Comparing methods with experiment: lattice constant c

BaTiSe3 (P63/mmc). Calculations give 6.055 Å with r2SCAN. Experiment gives 6.033 Å (2H-BaNiO3 type).

PrAuSn (P63/mmc). Calculations give 7.984 Å with PBE. Measurements give 7.64 Å (CaIn2 type, X-ray powder diffraction).

2H-Au. Calculations give 4.805 Å with PBEsol, 4.847 Å with r2SCAN and 4.902 Å with PBE. Experiment gives 4.88 Å (diffraction).

K3As (P63/mmc). Calculations give 10.19 Å with PBEsol and 9.952 Å with LDA. Experiment gives 10.222 Å (Na3As type), 10.242 Å (hexagonal), 10.22 Å (D0_18) and 10.24 Å (DO18).

NiAs-type NiBi. Calculations give 5.168 Å with PBEsol, 5.25 Å with PBE and 5.231 Å with r2SCAN. Experiment gives 5.35 Å (NiAs type) and 5.36 Å (NiAs type, composition may deviate from nominal).

Sc6TeO12 (R-3). Calculations give 8.735 Å with r2SCAN, 8.721 Å with HSE06 and 8.707 Å with PBEsol. Measurements give 8.734 Å (rhombohedral, 298 K, powder XRD).

LaCuSb2 (P4/nmm). Calculations give 10.39 Å with PBE, 10.19 Å with PBEsol and 10.59 Å with r2SCAN. In the lab it is 10.373 Å (295 K, powder XRD with Si standard).

La3AgSnSe7 (P63). Calculations give 6.18 Å with PBEsol. In the lab it is 6.245 Å (single crystal, single-crystal X-ray diffraction).